First-principles data

Task: estimate the HSE06 result for K$_2$Ba$_2$SbBi in P4mm.
Answer: calculated E$_{gap}$ 1.07 eV

Q: What does PBEsol give for Zn3Hg5S8 in Pm (remark: doubtful: the gap is so narrow that the bands may be crossed or inverted)?
A: The calculated E$_{gap}$ is 0.14 eV.

Q: What does TM give for Ru$_3$Ni$_5$ in Cmmm (fixed Fe$_3$Ni$_5$ cell)?
A: The calculated E$_{gap}$ is 0.00 eV.

Task: estimate the r²SCAN+SOC result for Mg$_3$PbH$_2$ in Cmcm.
Answer: calculated E$_{gap}$ 0.00 eV

Task: estimate the r²SCAN0 result for CO$_2$ in Pbcn (biaxial ε$_∥$ = -2.25%, (100) plane).
Answer: calculated E$_{gap}$ 9.49 eV

Q: What does optB88-vdW give for MnFe8Pt3Pd4 in P4mm?
A: The calculated E$_{gap}$ is 0.00 eV.

Task: estimate the r2SCAN result for Li$_2$SiWO$_6$ in R$\bar{3}$ (R$\bar{3}$ atomic arrangement with 100% mixed pairs).
Answer: calculated E$_{gap}$ 3.24 eV

Task: estimate the optB88-vdW result for AgSe$_2$O$_5$ in C2/c (ε$_{biax}$ = -4.5% in the (001) plane, all other strains zero).
Answer: calculated E$_{gap}$ 0.00 eV

Task: estimate the HSE06 result for rhombohedral Zn2HgBeSe4 in R3m (+3% strain applied along the [0001] axis).
Answer: calculated E$_{gap}$ 1.10 eV

Q: What does r2SCAN give for La$_2$NiAlO$_6$ in R$\bar{3}$?
A: The calculated E$_{gap}$ is 0.00 eV.

Task: estimate the LDA result for CuGa$_4$AlTe$_8$ in P$\bar{4}$2m.
Answer: calculated E$_{gap}$ 0.22 eV

Q: What does r²SCAN+rVV10 give for Ge$_2$Cd$_2$SeTe$_3$ in P3m1 (fixed Ge$_2$Zn$_2$SeTe$_3$ cell)?
A: The calculated E$_{gap}$ is 0.00 eV.

Task: estimate the r²SCAN+D3(BJ) result for CH4N2O in Pnma.
Answer: calculated E$_{gap}$ 5.81 eV

Q: What does vdW-DF-cx give for Cd$_4$Se$_3$Te in Cm (biaxial ε$_∥$ = +1.2%, (100) plane)?
A: The calculated E$_{gap}$ is 0.49 eV.

Q: What does HSE06 give for Fe2Co3Al in C2/m?
A: The calculated E$_{gap}$ is 0.00 eV.

Task: estimate the HSE06 result for Mg$_3$SnSe$_2$Te$_2$ in R3m (biaxial ε$_∥$ = -1.2%, (11$\bar{2}$0) plane).
Answer: calculated E$_{gap}$ 0.64 eV

Task: estimate the LDA result for TlGeSbBr6 in P312.
Answer: calculated E$_{gap}$ 1.95 eV

Q: What does PBE0@PBE give for K3SeO4F in I4/mcm?
A: The calculated E$_{gap}$ is 6.94 eV.

Q: What does r2SCAN give for Au$_8$Ag$_3$ in C2/m?
A: The calculated E$_{gap}$ is 0.00 eV.

Task: estimate the HSE06 result for β-FeB in Pnma.
Answer: calculated E$_{gap}$ 0.00 eV
In experiments on it, the band gap is 0 eV (a metal, no gap).

Q: What does B3PW91 give for C$_2$H$_8$CoN$_2$O$_4$Te$_2$ in P2$_1$/c (8 GPa)?
A: The calculated E$_{gap}$ is 1.90 eV.

Task: estimate the HSE06 result for IrRh$_6$Cd in P4/mmm.
Answer: calculated E$_{gap}$ 0.00 eV

Q: What does r²SCAN+D3(BJ) give for CTe2 in Pbcn (+2.4% biaxial strain in the (001) plane, other dimensions held)?
A: The calculated E$_{gap}$ is 1.21 eV.

Task: estimate the rev-vdW-DF2 result for Ga2Al4N3P3 in P3m1.
Answer: calculated E$_{gap}$ 0.00 eV

Task: estimate the HSE06 result for Ag$_4$CuCl$_5$ in R3m.
Answer: calculated E$_{gap}$ 2.06 eV

Q: What does r2SCAN give for Li$_2$InGaSe$_2$Te$_2$ in P1?
A: The calculated E$_{gap}$ is 0.68 eV.

Q: What does HSE06 give for Pb$_3$SnCd$_2$Te$_6$ in P$\bar{3}$m1?
A: The calculated E$_{gap}$ is 0.25 eV.

Task: estimate the PBEsol result for CrPt12Zn3 in P4/mmm (-1% biaxial strain in the (001) plane).
Answer: calculated E$_{gap}$ 0.00 eV

Task: estimate the HSE06 result for anti-K2NiF4-type Ca$_4$As$_2$O (biaxial ε$_∥$ = -0.75%, (100) plane).
Answer: calculated E$_{gap}$ 1.94 eV

Task: estimate the HSE06 result for MgO in R3m.
Answer: calculated E$_{gap}$ 5.25 eV
In experiments on MgO (rock salt, Fm-3m), the band gap is 7.83 eV.

Task: estimate the HSE06 result for Cs$_3$BiBr$_6$ in Fm$\bar{3}$m.
Answer: calculated E$_{gap}$ 4.26 eV

Q: What does HSE06 give for RuFeP$_4$ in P2/m (biaxial ε$_∥$ = +2%, (001) plane)?
A: The calculated E$_{gap}$ is 0.99 eV.